GGA-PBE run on GeBiSbTe4, freestanding sheet, +1% biaxial strain in its plane (remark: doubtful) finished: electron affinity = 4.5 eV
GGA-PBEsol run on AlTaO4 (space group P-4m2) finished: V/N = 10 A^3/atom; vs expt.: AlTaO4 (C2/m): volume = 11.73 Å³/atom (diffraction)
GGA-PBEsol run on ZrNbRu2Si2 (space group Pm), +2% biaxial strain in the (010) plane finished: V/N = 15 A^3/atom
rSCAN run on wurtzite MgSe finished: computed electronic band gap = 3.3 eV; vs expt.: MgSe (zinc blende, F-43m): band gap = 4.05 eV (300 K)
LDA run on PbCaTi2O6 (space group I-42m) finished: min. optical phonon freq. at Γ (imag. as negative) = -87.87 1/cm, direction-averaged optical dielectric constant = 7.516, long-wavelength index of refraction (isotropic average) = 2.741
GGA-PBEsol run on Y3ScO6 (space group R3), -0.5% biaxial strain in the (10-10) plane (remark: doubtful) finished: directionally averaged hole effective mass (harmonic mean) = 2.916 mₑ
rSCAN run on ScAl (space group Fd-3m) finished: V/N = 19 A^3/atom
HSE run on Hf2TiSiO8 (space group I-4m2) finished: computed lowest direct band-gap energy E_dir = 5.595 eV
r2SCANh run on cuprite (Cu2O), +2.4% biaxial strain in the (111) plane finished: computed lowest direct band-gap energy E_dir = 1.500 eV; vs expt.: unstrained Cu2O (Pn-3m): band gap = 2.1 eV (298 K)
GGA-PBE run on AlB2N3 (space group Imm2) (remark: doubtful) finished: directionally averaged hole effective mass (harmonic mean) = 0.756 mₑ
LDA run on ordered Sn0.75Si0.25 (space group P-6m2) finished: average DOS within approximately ±0.2 eV of the Fermi level = 0.140 states/eV per atom
GGA-PBEsol run on Co6PdGaN2 (space group P4/mmm), +1.5% shear strain between [110] and [001] finished: magnetic moment = 0.7 μ_B/atom
PET-OMAD-S (machine-learned potential) run on HgMgSeTe (space group P4/mmm) finished: formation enthalpy = -0.5 eV per atom
GGA-PBEsol run on rhombohedral Sb (space group R-3m), at 0.5 GPa finished: min. optical phonon freq. at Γ (imag. as negative) = 89.79 1/cm
GGA-PBEsol run on Zr10CrSb5 (space group I422), -1% uniaxial strain along [110] finished: V/N = 21 A^3/atom
PET-MAD-S 1.6 (machine-learned potential) run on GaAl2P3 (space group P3m1) finished: single-crystal elastic constant C44 = 41.99 GPa
GGA-PBE run on ε-FeSi, -1% biaxial strain in the (111) plane finished: V/N = 11 A^3/atom
GGA-PBE run on hexagonal InGaO3 (space group P6_3/mmc), +3% uniaxial strain along [0001] finished: electron effective mass = 0.19 mₑ
PBE+D3(BJ) run on MoReS4 (space group P-3m1), at 2 GPa finished: average DOS within approximately ±0.4 eV of the Fermi level = 0.434 states/eV per atom
GGA-PBE run on TaVN2 (space group P-6m2) finished: V/N = 10 A^3/atom
GGA-PBEsol run on Ni3O4 spinel finished: formation enthalpy = -0.9 eV per atom
r²SCAN run on TiMn2NbO8 (space group Cmmm) (remark: not the ground state) finished: average DOS within approximately ±0.4 eV of the Fermi level = 0.189 states/eV per atom, spin polarization near E_F = 94.59 %
PBE+D3(BJ) run on Ga4TeSe2S (space group P3m1) finished: V/N = 25 A^3/atom
GGA-PBE run on WSSe, freestanding sheet finished: computed electronic band gap = 1.8 eV
LDA run on SnTiN2Cl2 (space group Pmm2) (remark: doubtful) finished: directionally averaged hole effective mass (harmonic mean) = 0.568 mₑ
vdW-DF2 run on MgSiNi3 (space group Pm-3m) finished: average DOS within approximately ±0.2 eV of the Fermi level = 0.630 states/eV per atom
r²SCAN run on BaPbZrHfO6 (space group Pmm2), on the lattice of BaPbZrTiO6 finished: directionally averaged hole effective mass (harmonic mean) = 0.556 mₑ
GGA-PBE run on MoReTe4 (space group P-3m1) finished: magnetic moment = 0.1 μ_B/atom
r2SCAN+D4 run on BiSbSe3 (space group R3m) finished: formation enthalpy = -0.3 eV per atom
GGA-PBEsol run on D03 Fe3Ni, at 9 GPa finished: magnetic moment = 2.1 μ_B/atom
GFN1-xTB (tight binding) run on SnGeSi4N8 (space group R3m) finished: single-crystal elastic constant C13 = 106.0 GPa, single-crystal elastic constant C33 = 449.6 GPa, single-crystal elastic constant C44 = 160.5 GPa
GGA-PBE run on cubic perovskite YAlO3 (space group Pm-3m) finished: lattice parameter along the a axis = 3.708 angstrom, mass per unit volume = 5.337 g/cc, nearest-neighbor distance averaged over all atoms = 2.008 angstrom; vs expt.: YAlO3 (Pnma): density = 5.37 g/cm³ (298 K, Ce-activated)